First-principles data

As measured, Co (hexagonal, P63/mmc) has a density of 8.8 g/cm³ (293 K). At the OFR2 level, Co (Im-3m) shows a volumetric mass density of 9.14 g/cc and a density of states at the Fermi level of 1.14 per eV per atom.

Experimentally, KBO2 (R-3c) has a volume of 14.37 Å³/atom (diffraction). At the r2SCAN level, KBO2 (R-3c) shows a mean atomic volume of 14.2 Å3/atom.

According to r2SCAN, NdZnSbO (P4/nmm) (temperature: 300) has a maximum directional lattice thermal conductivity at 300 K from the Boltzmann transport equation with r2SCAN of 4.19 W/m·K, an isotopically pure average lattice thermal conductivity at 300 K (r2SCAN, BTE) of 3.48 W/m·K, a four-phonon contribution to the total scattering rate of heat-carrying phonons at 300 K (BTE, r2SCAN) of 11.4 %, a phonon mean free path at 50% cumulative lattice thermal conductivity at 300 K (BTE, r2SCAN) of 12.0 nm, a lattice thermal conductivity along the a axis at 300 K from the Boltzmann transport equation with r2SCAN of 4.19 W/m·K and a κL along b at 300 K (r2SCAN, phonon BTE) of 4.19 W/m·K.

At the r2SCAN+rVV10 level, a (112) slab of Cu2MgSnTe4 (I-42m) (remark: may be polar) shows a surface energy of 0.49 J/m2.

At the PBEsol+U+V (U and V by linear response) level, CaLaCrVO6 (Pc) (element: V) shows a highest PBEsol+U+V on-site magnetic moment of 2.40 μB.

According to r2SCAN, NaEr4Ge4 (Pnma) has a ΔEf of -0.85 eV/atom.

At the HSE06+D3 level, P4S3 (Pnma) shows a maximum phonon frequency ω_max at Γ (HSE06, no NAC) of 519 cm⁻¹, an absolute Raman efficiency of the dominant line above 50 cm⁻¹ at the HSE06 level of 1846.0 10⁻⁹ per cm and steradian, a fraction of the total integrated Raman intensity in the strongest peak (HSE06) of 26 %, a total Raman scattering efficiency above 50 cm⁻¹ (HSE06, LO modes excluded) of 7142.7 10⁻⁹ per cm and steradian and a dominant Raman peak frequency from the HSE06 hybrid functional of 462 cm⁻¹.

At the Boltzmann equation in PBEsol level, kesterite-type Ag2ZnGeS4 (temperature: 300) shows a mean κL at 300 K (BTE, PBEsol) of 1.00 W/m·K, a lattice thermal conductivity along the least conductive direction at 300 K (BTE, PBEsol) of 0.89 W/m·K, a PBEsol-BTE phonon thermal conductivity anisotropy factor (maximum/minimum) at T = 300 K of 1.18, a PBEsol-BTE average phonon linewidth normalized by frequency at 300 K of 3.21 % and a κC/(κP + κC) at T = 300 K (PBEsol phonon BTE) of 10.59 %.

At the r2SCAN level, ScRh3Ge2 (P63/mmc) shows an elastic shear modulus of 69 GPa and a tensile modulus of 184 GPa.

According to PBEsol, TiTa2Nb2 (C2/m) has an incompressibility of 177 GPa.

At the HSE06 level, ZnAl4As4Se (R3m) shows a κL along the highest-κL direction (BTE, HSE06, 300 K) of 27.13 W/m·K.

According to HSE06, Pb3GeO5 (P21) has a computed band-gap energy of 3.30 eV.

At the HSE06 level, InAlO3 (P63/mmc) shows a ΔEf of -2.36 eV/atom.

At the r2SCAN, harmonic level, NaAuIn2 (Cmcm) shows a frequency of the lowest-lying optic mode at the Brillouin-zone centre (r²SCAN, imaginary taken as negative) of 51 cm⁻¹, a highest zone-centre mode frequency from r²SCAN, neglecting LO–TO splitting of 185 cm⁻¹, a DFT (r2SCAN) frequency of the lowest-lying period-doubling lattice mode (imaginary taken as negative) of 33 cm⁻¹, a softest unstable phonon frequency calculated with the r2SCAN functional (negative, or 0 if there is none) of 0 cm⁻¹, a max. phonon freq. (r2SCAN) of 185 cm⁻¹ and a mean vibrational frequency from the r²SCAN functional of 104 cm⁻¹.

At the AMSET without the carriers' screening of phonons (r2SCAN's bands fitted to HSE06's, without spin-orbit coupling) level, Na3TeF (Pm-3m) (temperature: 900, bands: hse06, carriers: electrons, doping: 19) shows an AMSET thermopower at n = 10¹⁹ cm⁻³ and T = 900 K of -268 uV/K, a peak n-type thermoelectric power factor S²σ at 900 K from AMSET of 1.9 μW/(cm K²), a peak n-type thermoelectric power factor S²σ at 900 K along the most favorable axis, from AMSET of 1.9 μW/(cm K²), a best-to-worst-axis S²σ ratio at 900 K from AMSET, at the electron concentration that maximizes the best-axis S²σ of 1.0 and a zT_max (n-type, 900 K, assumed κ_lat) of 0.15.

Experiment gives CoAs2 (P21/c) a density of 7.479 g/cm³ (monoclinic, 300 K). At the r2SCAN level, CoAs2 (P21/c) shows a volumetric mass density of 7.54 g/cc, a formation energy ΔEcp relative to the most competing phases of -24 meV per atom and an E_coh per atom of 3.77 eV/atom.